Computed values

Q: What does PET-OMAD-S (machine-learned potential) give for Hf3Rh6Zn2Ga in Immm?
A: The V/N is 14.9 Å³ per atom.

Q: What does BEEF-vdW give for Y2CuAgC in P4/mmm?
A: The V/N is 19.3 Å³ per atom.

Task: estimate the HSE06 result for the rubidium zinc gold sulfide RbZnAuS$_2$ in Cmme.
Answer: calculated bandgap 2.82 eV

Q: What does HSEsol give for Cu$_2$InO$_2$ScTe$_2$ in P4mm (under 15 GPa)?
A: The V/N is 14.9 Å³ per atom.

Q: What does r²SCAN+rVV10 give for AlPd3 in R-3m?
A: The N(E) within ~0.4 eV of E$_F$ is 0.702 states/eV per atom.

Task: estimate the WC result for the tungsten molybdenum nitride WMoN in P4/nmm.
Answer: N(E) within ~0.2 eV of E$_F$ 0.422 states/eV per atom

Q: What does HSE06 give for the rubidium sodium scandium sulfide RbNa$_2$Sc$_3$S$_6$ in Cm?
A: The calculated bandgap is 2.88 eV.

Task: estimate the PET-OMat-S (machine-learned potential) result for S$_2$Se$_2$Sn$_5$Te in R3m.
Answer: modulus of rigidity (Hill average) 9.81 GPa, Hill Young's modulus E$_H$ 26.74 GPa, second-order elastic constant C$_{11}$ 68.15 GPa, second-order elastic constant C$_{12}$ 22.87 GPa, second-order elastic constant C$_{13}$ 26.04 GPa and second-order elastic constant C$_{33}$ 30.88 GPa

Task: estimate the HISS result for ordered Hf$_{0.5}$Zr$_{0.5}$O$_2$ in C2/m (lattice fixed to that of HfTiO$_4$).
Answer: calculated bandgap 6.82 eV

Q: What does GGA-PBEsol give for intermetallic V$_2$Pd in Fd$\bar{3}$m (remark: without LO-TO splitting)?
A: The maximum zone-center phonon frequency (no LO-TO splitting) is 369 1/cm.

Task: estimate the GGA-PBEsol result for the silver cadmium vanadium telluride Ag$_2$CdVTe$_4$ in I$\bar{4}$2m (-1.5% uniaxial deformation along [001], cell otherwise fixed).
Answer: lowest zone-center optical phonon frequency (negative if imaginary) 27.04 1/cm

Q: What does r²SCAN+rVV10 give for KTlIn2Cl4 in P2/m?
A: The formation energy is -1.32 eV atom⁻¹.

Q: What does r²SCAN give for KSSeTl in Ima2?
A: The orientationally averaged effective hole mass (harmonic average) is 0.991 m_0, the Γ-point frequency of the computational cell's topmost phonon branch is 272.2 1/cm and the energy relative to the composition-weighted average of KTlSe$_2$ and KTlS$_2$ in their I4/mcm forms is 5.433 meV atom⁻¹.

Q: What does r²SCAN give for intermetallic Mg$_2$Pt$_3$Zn$_3$ in Amm2?
A: The V/N is 15.3 Å³ per atom.

Task: estimate the SOGGA result for plattnerite (plumbic oxide) (+1.5% [100] uniaxial strain) (remark: doubtful: the cells may differ in a second way, such as a distortion that only some of them made, so their differences needn't come from the stated change).
Answer: V/N 14.1 Å³ per atom
When unstrained PbO2 (P42/mnm) is measured, the volume is 13.88 Å³/atom (diffraction).

Task: estimate the AM05 result for the calcium aluminum oxide Ca$_3$AlO in Pm$\bar{3}$m (+1% [110] uniaxial strain) (remark: doubtful: the k-mesh, or the interpolation on it, may be too coarse).
Answer: strain-induced change in total energy 0.577 meV atom⁻¹ and uniaxial tensile stress (negative in compression) 0.862 GPa